Calculations on TaAl2 in I4/mmm with rev-vdW-DF2 yield a volume of 16.7 A^3/atom.
In experiments on unstrained Pt2Ga3 (P-3m1), the volume is 15.95 Å³/atom (diffraction). With DFT (PBEsol), we obtain for Pt2Ga3 in P-3m1, No. 164 (+1.5% biaxial strain in the (0001) plane) a volume of 16.5 A^3/atom.
When Rh (Fm-3m) is measured, the volume is 13.75 Å³/atom (diffraction). With GFN1-xTB (tight binding), we obtain for Rh in Fm-3m, No. 225 a volume of 14.2 A^3/atom.
Measurements on Nb3Sb (Pm-3n) at ambient pressure find a volume of 18.19 Å³/atom (diffraction). Calculations on Cr3Si-type Nb3Sb (at 3 GPa) with DFT-LDA yield a volume of 17.5 A^3/atom.
In the lab, unstrained BaF2 (Fm-3m) shows a volume of 19.86 Å³/atom (diffraction). Calculations on frankdicksonite (BaF2) (+1.5% uniaxial strain along [110]) with DFT-LDA yield a volume of 18.5 A^3/atom.
As measured, V (Im-3m) has a volume of 13.94 Å³/atom (diffraction). Calculations on V in Im-3m, No. 229 with DFT-LDA yield a volume of 12.5 A^3/atom.
Calculations on NaLaO2 in R-3m, No. 166 with WC yield a volume of 16.0 A^3/atom.
When unstrained BaTe (Fm-3m) is measured, the volume is 42.62 Å³/atom (diffraction). Calculations on rock-salt BaTe in Fm-3m, No. 225 (+1% biaxial strain in the (001) plane) with r2SCAN meta-GGA yield a volume of 44.8 A^3/atom.